First-principles data

| Formula | Symmetry | Case | Theory | Remark | Volume per atom [Å3/atom] | experimental value |
|---|---|---|---|---|---|---|
| LaAcK2Te4 | P2/m | - | MACE-MPA-0 (machine-learned potential) | - | 41.1 | - |
| SnZrSe3Te | P3m1 | - | rVV10 | - | 28.3 | - |
| Sn2CdMgP4 | I-4 | - | r²SCAN+SOC | - | 25.2 | - |
| SnIn2AgAu2 | P-4m2 | -0.75% (001) biaxial strain | HSE12s | - | 23.3 | - |
| LaY2LuO6 | P3m1 | - | AM05 | - | 13.8 | - |
| GeTiO4 | Cmmm | - | vdW-DF | - | 10.7 | - |
| A15 RhNb3 | - | -0.75% (001) biaxial strain | r²SCAN+SOC | - | 16.9 | unstrained RhNb3 (Pm-3n): volume = 16.73 Å³/atom (diffraction) |
| ReSSe | F-43m | - | r2SCAN meta-GGA | - | 19.0 | - |
| Nb4TaMo3 | P4/mmm | - | r²SCAN+SOC | - | 17.0 | - |
| Ba2SrNAs | P4/mmm | - | DFT-LDA | - | 28.3 | - |
| ZrRb2Cl6 | R-3 | +1.2% (11-20) biaxial strain | rVV10 | - | 28.8 | unstrained ZrRb2Cl6 (Fm-3m): volume = 29.29 Å³/atom (diffraction) |
| Ga2ZnMgSr | I-4m2 | pressure: 4 GPa | HISS | - | 20.7 | - |
| GaAuHf | F-43m | +1% (001) biaxial strain | r2SCAN meta-GGA | - | 20.1 | - |
| CaTaNO2 | P4mm | - | SevenNet-0+D3(BJ) (machine-learned potential) | doubtful: it relaxed to a cell whose proportions differ from the given one's by over 8% | 13.0 | - |
| Hf2HgZnLa2As6 | Pm | - | DFT (PBEsol) | - | 22.3 | - |
| CH5NO2 | Pc | pressure: 1 GPa | PBEsol+D3(BJ) | - | 8.0 | - |